Calculated properties

## rock-salt MgO
Boltzmann equation in the hybrid HSE06 results
relative weight of the Wigner coherence term in κ_lat at 300 K (BTE with the HSE06 hybrid functional): 0.00 %
lattice thermal conductivity anisotropy ratio κ_max/κ_min at 300 K (BTE, HSE06): 1.00
HSE06-BTE phonon thermal conductivity at 300 K, minimised over all directions: 54.27 W/m·K
mode-averaged relative phonon linewidth ⟨Γ/ω⟩ (HSE06 + BTE, 300 K): 0.80 %
directionally averaged HSE06 κL at 300 K: 54.3 W/m·K
measured: thermal conductivity 60 W/(m K) (295 K)

## HgZnSeS (R3m, no. 160)
Boltzmann equation in the hybrid HSE06 results
relative weight of the Wigner coherence term in κ_lat at 300 K (BTE with the HSE06 hybrid functional): 2.00 %
lattice thermal conductivity anisotropy ratio κ_max/κ_min at 300 K (BTE, HSE06): 1.29
HSE06-BTE phonon thermal conductivity at 300 K, minimised over all directions: 2.95 W/m·K
mode-averaged relative phonon linewidth ⟨Γ/ω⟩ (HSE06 + BTE, 300 K): 3.30 %
directionally averaged HSE06 κL at 300 K: 3.5 W/m·K

## spinel CoCr₂O₄
Boltzmann equation in the hybrid HSE06 results
relative weight of the Wigner coherence term in κ_lat at 300 K (BTE with the HSE06 hybrid functional): 1.12 %
mode-averaged relative phonon linewidth ⟨Γ/ω⟩ (HSE06 + BTE, 300 K): 0.45 %

## GeSe₂ (I-42d, no. 122)
Boltzmann equation in the hybrid HSE06 results
relative weight of the Wigner coherence term in κ_lat at 300 K (BTE with the HSE06 hybrid functional): 1.70 %
lattice thermal conductivity anisotropy ratio κ_max/κ_min at 300 K (BTE, HSE06): 1.24
HSE06-BTE phonon thermal conductivity at 300 K, minimised over all directions: 3.59 W/m·K
mode-averaged relative phonon linewidth ⟨Γ/ω⟩ (HSE06 + BTE, 300 K): 0.93 %
HSE06-BTE ⟨κl⟩ at 300 K: 3.88 W/m·K
directionally averaged HSE06 κL at 300 K with 20 nm grains: 1.59 W/m·K

## ordered Ga₀.₇₅Al₀.₂₅P (P-43m, no. 215)
Boltzmann equation in the hybrid HSE06 results
relative weight of the Wigner coherence term in κ_lat at 300 K (BTE with the HSE06 hybrid functional): 0.34 %
lattice thermal conductivity anisotropy ratio κ_max/κ_min at 300 K (BTE, HSE06): 1.00
HSE06-BTE phonon thermal conductivity at 300 K, minimised over all directions: 62.15 W/m·K
mode-averaged relative phonon linewidth ⟨Γ/ω⟩ (HSE06 + BTE, 300 K): 0.56 %
directionally averaged HSE06 κL at 300 K: 62.15 W/m·K

## MnSb₄O₁₂ (P1, no. 1)
Boltzmann equation in the hybrid HSE06 results
relative weight of the Wigner coherence term in κ_lat at 300 K (BTE with the HSE06 hybrid functional): 1.51 %
mode-averaged relative phonon linewidth ⟨Γ/ω⟩ (HSE06 + BTE, 300 K): 1.18 %

## Sm₂Te₃ (Pnma, no. 62)
Boltzmann equation in the hybrid HSE06 results
relative weight of the Wigner coherence term in κ_lat at 300 K (BTE with the HSE06 hybrid functional): 11.58 %
mode-averaged relative phonon linewidth ⟨Γ/ω⟩ (HSE06 + BTE, 300 K): 1.26 %

## YScO3 (Pnma)
Boltzmann equation in the hybrid HSE06 results
relative weight of the Wigner coherence term in κ_lat at 300 K (BTE with the HSE06 hybrid functional): 18.06 %
lattice thermal conductivity anisotropy ratio κ_max/κ_min at 300 K (BTE, HSE06): 1.09
HSE06-BTE phonon thermal conductivity at 300 K, minimised over all directions: 3.23 W/m·K
mode-averaged relative phonon linewidth ⟨Γ/ω⟩ (HSE06 + BTE, 300 K): 3.81 %
HSE06-BTE ⟨κl⟩ at 300 K: 3.34 W/m·K
directionally averaged HSE06 κL at 300 K with 20 nm grains: 2 W/m·K
measured: YScO3 (cubic sesquioxide, Ia-3): thermal conductivity 4.1 W/(m K) (single crystal, undoped)

## Sn₃Te₄ (R-3m, no. 166)
Boltzmann equation in the hybrid HSE06+D3 results
relative weight of the Wigner coherence term in κ_lat at 300 K (BTE with the HSE06 hybrid functional): 4.69 %
mode-averaged relative phonon linewidth ⟨Γ/ω⟩ (HSE06 + BTE, 300 K): 1.53 %

## Y₂O₂(O₂) (C2/m, no. 12)
Boltzmann equation in the hybrid HSE06 results
relative weight of the Wigner coherence term in κ_lat at 300 K (BTE with the HSE06 hybrid functional): 1.16 %
lattice thermal conductivity anisotropy ratio κ_max/κ_min at 300 K (BTE, HSE06): 1.18
HSE06-BTE phonon thermal conductivity at 300 K, minimised over all directions: 15.11 W/m·K
mode-averaged relative phonon linewidth ⟨Γ/ω⟩ (HSE06 + BTE, 300 K): 1.23 %
directionally averaged HSE06 κL at 300 K: 16.9 W/m·K

## NiGe(BO₃)₂ (R-3, no. 148)
Boltzmann equation in the hybrid HSE06 results
relative weight of the Wigner coherence term in κ_lat at 300 K (BTE with the HSE06 hybrid functional): 1.40 %
mode-averaged relative phonon linewidth ⟨Γ/ω⟩ (HSE06 + BTE, 300 K): 0.88 %

## Zr₃N₄ (Pnma, no. 62)
Boltzmann equation in the hybrid HSE06 results
relative weight of the Wigner coherence term in κ_lat at 300 K (BTE with the HSE06 hybrid functional): 12.11 %
lattice thermal conductivity anisotropy ratio κ_max/κ_min at 300 K (BTE, HSE06): 2.60
smallest eigenvalue of the HSE06 κl tensor at 300 K: 3.31 W/m·K
mode-averaged relative phonon linewidth ⟨Γ/ω⟩ (HSE06 + BTE, 300 K): 2.18 %
HSE06-BTE ⟨κl⟩ at 300 K: 5.27 W/m·K